Computed values

When a neutral oxygen vacancy (3-fold site) in ordered Hf$_{0.75}$Ti$_{0.25}$O$_{2}$ in I$\bar{4}$2m, tetragonal (periodic cell with 24 atoms) is calculated with HSE03, the calculated widest gap near the Fermi level is 2.948 eV and the calculated gap between filled and empty levels is 1.091 eV.

We ran B3LYP on a neutral germanium vacancy (site 4 of 5) in GeC in R3m, rhombohedral (periodic cell with 30 atoms) (remark: doubtful) and found that its calculated widest gap near the Fermi level is 1.106 eV and its net spin moment of the cell is 2 μB.

When C substituting for N (site 3 of 6) in GaAlN2 in P3m1 (1 in 24) is calculated with r2SCAN, the calculated widest gap near the Fermi level is 2.566 eV and the calculated gap between filled and empty levels is 0.000 eV.

We ran HSE06 on LaCu$_{2}$InO$_{4}$ in P$\bar{1}$, triclinic and found that its calculated widest gap near the Fermi level is 2.489 eV and its calculated gap between filled and empty levels is 2.489 eV.

When neutral interstitial zinc in MgCdZnO$_{3}$ in Cm, monoclinic (periodic cell with 36 atoms) is calculated with r2SCAN, the calculated widest gap near the Fermi level is 1.071 eV and the calculated gap between filled and empty levels is 0.000 eV.

We ran HSE06 on a silver atom occupying a cadmium lattice site (site 2 of 3) in Mg$_{2}$ZnCd$_{3}$O$_{6}$ in Cm, monoclinic (1/6 substitution) (remark: doubtful) and found that its calculated widest gap near the Fermi level is 0.803 eV.

We ran HSE06@PBE on Ga$_{5}$AlAs$_{6}$ in P3m1, trigonal and found that its calculated widest gap near the Fermi level is 1.274 eV and its calculated gap between filled and empty levels is 1.274 eV.

We ran HSE06@PBE on a neutral Se-on-S antisite (site 2 of 3) in SnPtS3Se in P3m1 (under -0.8% of biaxial strain in the (0001) plane (on the ordered crystal's own axes), 24-atom cell) and found that its calculated widest gap near the Fermi level is 1.044 eV and its calculated gap between filled and empty levels is 1.044 eV.

When a neutral selenium-on-tin antisite defect (next to 6 S) in TiSn$_{3}$S$_{7}$Se in Cm, monoclinic (periodic cell with 24 atoms) is calculated with PBEsol, the calculated widest gap near the Fermi level is 0.297 eV and the calculated gap between filled and empty levels is 0.297 eV.

When gamma-Ge$_{3}$N$_{4}$ is calculated with PBEsol, the calculated widest gap near the Fermi level is 1.845 eV and the calculated gap between filled and empty levels is 1.845 eV.

We ran PBE+D3(BJ) on a neutral selenium vacancy in ordered W$_{0.5}$Mo$_{0.5}$SSe in P$\bar{6}$m2, hexagonal (periodic cell with 24 atoms) and found that its calculated widest gap near the Fermi level is 0.353 eV and its calculated gap between filled and empty levels is 0.353 eV. As measured, W0.5Mo0.5SSe (alloy, P63/mmc) has an optical gap of 1.74 eV (nanostructure, UV-Vis absorbance).

When neutral interstitial oxygen in InScO$_{3}$ in P6$_{3}$/mmc, hexagonal (periodic cell with 30 atoms) is calculated with HSE06, the calculated widest gap near the Fermi level is 3.688 eV and the calculated gap between filled and empty levels is 3.688 eV.

We ran PBEsol on a neutral gallium vacancy in SrGa$_{2}$Se$_{4}$ in Cccm, orthorhombic (periodic cell with 28 atoms) and found that its calculated widest gap near the Fermi level is 1.044 eV and its calculated gap between filled and empty levels is 0.000 eV.

We ran PBE on a neutral oxygen vacancy (site 2 of 2) in ordered Ga$_{1.5}$Al$_{0.5}$O$_{3}$ in R3, rhombohedral (periodic cell with 40 atoms) and found that its calculated widest gap near the Fermi level is 2.308 eV and its calculated gap between filled and empty levels is 2.308 eV. In the lab, Ga1.5Al0.5O3 (alloy, monoclinic beta, C2/m) shows a band gap of 5.15 eV (film, XPS energy loss onset).

We ran LDA on TiSiC$_{2}$ in R3m, rhombohedral and found that its calculated widest gap near the Fermi level is 1.218 eV and its calculated gap between filled and empty levels is 1.218 eV.

When an antimony atom occupying an arsenic lattice site in ordered In$_{0.5}$Ga$_{0.5}$P$_{0.75}$As$_{0.25}$ in Cmm2, orthorhombic (1/4 substitution) is calculated with r2SCAN, the calculated widest gap near the Fermi level is 0.872 eV and the calculated gap between filled and empty levels is 0.872 eV.